DFT results

According to GGA-PBE, Cr2CN (R-3m) (spins alternating (0001) planes) has a density of states within about 0.2 eV of the Fermi level of 0.950 states/eV per atom, a mean Fermi velocity of 1.816 10⁵ m/s, a largest spin moment on one atom of 1.959 μB and an energy relative to the ferromagnetic start of -17.39 meV per Cr atom.

At the GGA-PBE level, VB3Si (P2_1/c) shows an energy of formation of -0.18 eV per atom.

According to GGA-PBEsol, TaNbC2 (P-6) ((0001) plane strained biaxially by -1.6%) has a lattice constant a of 5.164 Å, a lattice constant c of 6.079 Å, a density of 10.57 g/cm³, a mean distance to the nearest neighbour of 2.149 Å, a shortest distance from Ta to its first shell of neighbours of 2.136 Å and a longest distance from Ta to its first shell of neighbours of 2.164 Å.

According to GGA-PBEsol, α-Pb3V2O8 has a volume of 14.9 Å³ per atom. In experiments on Pb3V2O8 (R-3m), the volume is 16.27 Å³/atom (diffraction).